At the r2SCAN level, Co11Ge12Nb13 [Pm, #6] shows an enthalpy of formation of -0.38 eV per atom.
At the HSE06 level, AgO7ScV2 [P21/c, #14] shows an enthalpy of formation of -2.42 eV per atom.
According to r2SCAN, LaIrSi3 [I4mm] has an enthalpy of formation of -0.89 eV per atom.
According to r²SCANh, As2HgMg2 [Ibca, #73] has an enthalpy of formation of -0.46 eV per atom.
According to r²SCAN+rVV10, CuBeGaSeS2 [Cc] has an enthalpy of formation of -0.78 eV per atom.
At the r2SCAN level, Ba8Ca8EuMo8O48Sr7 [P1, #1] shows an enthalpy of formation of -2.93 eV per atom.
According to r2SCAN, H6K3O6Yb [C2/c, #15] has an enthalpy of formation of -1.67 eV per atom.
According to r2SCAN, Hf5GaGe3 [P63/mcm] has an enthalpy of formation of -0.68 eV per atom.
At the r²SCAN+rVV10 level, Ag2GaInS2Se2 [C2, #5] shows an enthalpy of formation of -0.54 eV per atom.
According to r²SCAN+rVV10, Ca3MgRu2Si2 [P4/nmm, #129] has an enthalpy of formation of -0.52 eV per atom.
At the r2SCAN level, Ti3Au4Sn4 [I-42m] shows an enthalpy of formation of -0.35 eV per atom.
At the r2SCAN level, AuMoTa [C2/m, #12] shows an enthalpy of formation of -0.06 eV per atom.
At the r²SCANh level, Be12PoSe15Zn4 [Cm, #8] shows an enthalpy of formation of -0.87 eV per atom.
According to r²SCAN+U+rVV10, O8TeV2 [P-3, #147] has an enthalpy of formation of -1.77 eV per atom.
At the r²SCAN+rVV10 level, Mg2RuBr6 [R-3] shows an enthalpy of formation of -1.22 eV per atom.
At the r²SCANh level, PbLu15W7TcO48 [P1] shows an enthalpy of formation of -3.12 eV per atom.
At the r2SCAN level, LaAg2Cd8Sn [I41/amd] shows an enthalpy of formation of -0.18 eV per atom.
According to r2SCAN, Y2Cu5Be2Al3 [Pmmn] has an enthalpy of formation of -0.38 eV per atom.
At the r2SCAN level, Ca4I3KP2 [R-3m, #166] shows an enthalpy of formation of -1.63 eV per atom.
According to OFR2, GeNi2Zn [Fm-3m, #225] has an enthalpy of formation of -0.21 eV per atom.
Measurements on SiS2 (Ibam) find a formation enthalpy of -250 kJ/mol (298 K, thermochemical tables). At the HSE06 level, SiS2 (silicon(IV) sulfide) [I-42d, #122] shows an enthalpy of formation of -0.74 eV per atom.
At the r2SCAN level, AlB12C6N10 [Amm2] shows an enthalpy of formation of -0.89 eV per atom.
At the r²SCAN+rVV10 level, Sn2(BF4)F3 [Pnma] (no spin) shows an enthalpy of formation of -2.73 eV per atom.
According to r2SCAN, Ge2NF [I-42d] has an enthalpy of formation of -0.16 eV per atom.